[PBEsol] KSrCO3F (P-6m2), -0.75% uniaxial strain along [0001]: lowest zone-centre optic mode frequency (negative when imaginary) = 51.70 cm^-1, mean high-frequency relative permittivity = 2.378, directionally averaged long-wavelength refractive index = 1.542, birefringence (n_e − n_o) = -0.122; vs experiment: unstrained KSrCO3F (P-6m2): size of the birefringence 0.1117 (at 532 nm, refractive indices measured at five wavelengths)
[r²SCAN] A15 V₃As, +1.5% biaxial strain parallel to (110): lowest zone-centre optic mode frequency (negative when imaginary) = 145.7 cm^-1
[PBEsol] CoAgAl₂ (No. 123), uniaxial strain ε = +2% along [001]: lowest zone-centre optic mode frequency (negative when imaginary) = 84.95 cm^-1
[PBE+D3] ordered InP₀.₅Sb₀.₅ (No. 156): lowest zone-centre optic mode frequency (negative when imaginary) = 27.83 cm^-1
[PBEsol] BST 50/50 (No. 38), -1.2% biaxial strain parallel to (001): lowest zone-centre optic mode frequency (negative when imaginary) = 102.0 cm^-1
[PBE] Ca₂AgInO₄ (No. 123): lowest zone-centre optic mode frequency (negative when imaginary) = -165.8 cm^-1, mean high-frequency relative permittivity = 4.482, directionally averaged long-wavelength refractive index = 2.117
[SevenNet-l3i5 (machine-learned potential)] hafnium germanate (No. 166): lowest zone-centre optic mode frequency (negative when imaginary) = -161.3 cm^-1
[PBE] PbSnTi₂O₆ (No. 123): lowest zone-centre optic mode frequency (negative when imaginary) = -188.2 cm^-1
[PW91] LiLaAg₂ (No. 123): lowest zone-centre optic mode frequency (negative when imaginary) = -31.70 cm^-1
[PET-OMat-S (machine-learned potential)] CsLi₂CuS₂ (No. 187): lowest zone-centre optic mode frequency (negative when imaginary) = -200.3 cm^-1
[r²SCAN] TiCrC2 (R-3m), -3.6% uniaxial strain along [0001]: lowest zone-centre optic mode frequency (negative when imaginary) = 178.6 cm^-1
[PBE] cubic tungstia, (001)-plane biaxial strain: +1.5%, cell clamped out of plane: lowest zone-centre optic mode frequency (negative when imaginary) = -366.1 cm^-1
[MACE-MPA-0 (machine-learned potential)] As₂AlNP₂ (No. 156) (remark: doubtful: it relaxed to a cell whose proportions differ from the given one's by over 8%): lowest zone-centre optic mode frequency (negative when imaginary) = 34.01 cm^-1
[SevenNet-0 (machine-learned potential)] ScBSb2 (Amm2): lowest zone-centre optic mode frequency (negative when imaginary) = -300.7 cm^-1
[MEAM (force field)] hcp copper, (112̄0)-plane biaxial strain: +3%, cell clamped out of plane: lowest zone-centre optic mode frequency (negative when imaginary) = 93.47 cm^-1
[PET-OMAD-S (machine-learned potential)] zirconium disulphide, free-standing 2D crystal: lowest zone-centre optic mode frequency (negative when imaginary) = 149.3 cm^-1